Computed values

Task: estimate the PBEsol+D3(BJ) result for SrHOI (C2/m).
Answer: effective mass of electrons 0.31 m0

Task: estimate the HISS result for tetragonal YC2 (I4/mmm) (+5.4% shear strain between [100] and [001]).
Answer: electronic DOS in a window of about ±0.2 eV centered on the Fermi energy 0.213 states/eV per atom, mean Fermi speed 10.73 10⁵ m/s, energy difference ΔE with respect to the unstrained lattice 2.928 meV/atom and τ 1.240 GPa

Q: What does GGA-PBEsol give for rock salt NaH?
A: The K_0 is 24 GPa.
When it is measured, the bulk modulus is 19.4 GPa (powder, high-pressure X-ray diffraction).

Q: What does r²SCAN+rVV10 give for the platinum germanide Pt₃Ge (P6₃/mmc)?
A: The enthalpy of formation is -0.11 eV/atom.

Q: What does MS2 give for Li₂Ge₂Se₃ (C2/m)?
A: The enthalpy of formation is -0.60 eV/atom.

Q: What does GGA-PBEsol give for intermetallic TaPb₂ (Fddd)?
A: The volume per atom is 23.6 Å³/atom.

Q: What does HSE06+D3 give for Li₄H₁₆As₃PC₄O₁₂ (P1)?
A: The theoretical E_g (direct) is 6.647 eV.

Task: estimate the GGA-PBEsol result for Ag2ZnSnS4 (P-42m) (P-42m order with 33% unlike pairs).
Answer: enthalpy of formation -0.21 eV/atom

Q: What does HSE give for the sodium nickel tin oxide Na₂NiSnO₄ (P2/m) (two-up, one-down spin sequence)?
A: The theoretical band-gap energy is 3.18 eV.

Q: What does HSE give for the silver indium sulfide AgInS₂ (R3̄m) (under 4 GPa pressure)?
A: The theoretical E_g (direct) is 0.912 eV.
In experiments on AgInS2 (chalcopyrite, I-42d) at ambient pressure, the band gap is 1.9 eV (298 K, low-temperature form).

Q: What does DFT-LDA give for Ca₂TiGeO₆ (I4/m)?
A: The volume per atom is 10.4 Å³/atom.

Task: estimate the GGA-PBEsol result for CsCoCl3 (P63/mmc) (+0.75% biaxial strain in the (0001) plane).
Answer: volume per atom 25.7 Å³/atom
Measurements on unstrained CsCoCl3 (P63/mmc) find a volume of 27.09 Å³/atom (diffraction).

Q: What does PET-OMat-S (machine-learned potential) give for intermetallic Rh₄Cu₆NiRu (P1̄)?
A: The lowest q = 0 optical phonon frequency ν_opt (minus sign if imaginary) is 94.08 cm^-1.

Task: estimate the GGA-PBEsol result for the indium tin selenide In₄SnSe₈ (R3m).
Answer: electronic DOS in a window of about ±0.4 eV centered on the Fermi energy 0.391 states/eV per atom

Q: What does GGA-PBEsol give for intermetallic ErAuAg (I4mm)?
A: The net spin moment is 0.85 μB/atom.

Task: estimate the HISS result for intermetallic Mo₅Ag₂ (C2/m).
Answer: electronic DOS in a window of about ±0.2 eV centered on the Fermi energy 0.452 states/eV per atom

Task: estimate the TM result for intermetallic UAl₃ (Pm3̄m) (+1.5% axial strain in the [001] direction) (remark: not the ground state; doubtful).
Answer: mean Fermi speed 2.521 10⁵ m/s

Q: What does HSE06+D3 give for C₃H₂F₆O₄S₂ (P2₁) (under 4 GPa pressure)?
A: The a is 4.767 Å, the lattice constant b is 8.606 Å, the length of lattice vector c is 8.714 Å, the mass density is 2.629 g/cc, the average nearest-neighbour interatomic distance is 1.313 Å and the shortest S–X distance (X in the first shell) is 1.409 Å.
Experimentally, C3H2F6O4S2 (P21) has a = 5.429, b = 9.24, c = 9.298 Å (294 K, X-ray diffraction, on the paper's own axes).

Task: estimate the CHGNet 0.3.0 (machine-learned potential) result for intermetallic PtNi (Pmmn) (-2% axial strain in the [001] direction).
Answer: energy difference ΔE with respect to the unstrained lattice 1.936 meV/atom and uniaxial stress (tension positive) -2.287 GPa

Task: estimate the GGA-PBEsol result for intermetallic Ag₄Cu₅Al₃ (P3m1).
Answer: electronic DOS in a window of about ±0.4 eV centered on the Fermi energy 0.263 states/eV per atom

Q: What does rVV10 give for Na₂H₁₆SO₁₂ (P1̄)?
A: The effective mass of electrons is 0.51 m0.

Task: estimate the r²SCAN+rVV10 result for O'3-NaNiO2 (C2/m) (-0.75% biaxial strain in the (001) plane).
Answer: net spin moment 0.25 μB/atom

Task: estimate the HSE result for MnGeF6 (P-1).
Answer: enthalpy of formation -2.74 eV/atom

Q: What does SCAN give for AgAlGeO₄ (I4̄)?
A: The m_h* (harmonic average over directions) is 3.630 m0.